Calculated properties

Task: estimate the r²SCAN+U result for Cu1 O5 Pd2 (#15).
Answer: ΘCW 19 K

Task: estimate the r2SCAN result for Ba1 Gd2 O5 Zn1 (#62).
Answer: ΘCW -17 K

Task: estimate the r2SCAN result for GdLu(PO4)2 (I-4m2).
Answer: ΘCW -0.19 K

Task: estimate the r²SCAN+U result for Ba2 Na1 Ni3 O6 (#12).
Answer: ΘCW 6.2 K

Q: What does r²SCAN+rVV10 give for C24H16HgMn2N4S6Sb2 (#2)?
A: The ΘCW is -85 K.

Q: What does r2SCAN give for Au1 V3 (#65) (remark: With all its spins parallel, the crystal lies 20 meV per spin above this order in r2SCAN, which is far less than in the model. So its spins don't follow the model, and none of these values can be relied on)?
A: The ΘCW is -605 K.

Task: estimate the r²SCAN+U result for MnGeF6 (P21/c).
Answer: ΘCW -13 K

Task: estimate the r²SCAN+U result for Fe2 La2 Li1 O12 Po2 (#143).
Answer: ΘCW 80 K

Task: estimate the r²SCAN+U result for Ba3 Ge2 Ni1 O8 (#164).
Answer: ΘCW -15 K

Q: What does r2SCAN give for Ge1 O6 Pd1 Ru1 (#102)?
A: The ΘCW is -90 K.

Q: What does r²SCAN+U give for Cr5 O16 P4 (#2)?
A: The ΘCW is -36 K.

Q: What does r2SCAN give for Ga2 Ni1 Se4 (#164)?
A: The ΘCW is -279 K.

Task: estimate the r²SCAN+U result for alluaudite-type AgMn3(H2AsO4)(AsO4)2.
Answer: ΘCW -17 K

Task: estimate the r2SCAN result for BaCaFeSe3 (Cmcm).
Answer: ΘCW -135 K

In the lab, Cr1 Ge2 Li1 O6 (P21/c) shows a Curie-Weiss temperature of -6.5 K.
Task: estimate the r²SCAN+U result for Cr1 Ge2 Li1 O6 (#14).
Answer: ΘCW 12 K

Task: estimate the r²SCAN+U+rVV10 result for Cl6 Fe1 K3 Na1 (#12).
Answer: ΘCW -6.2 K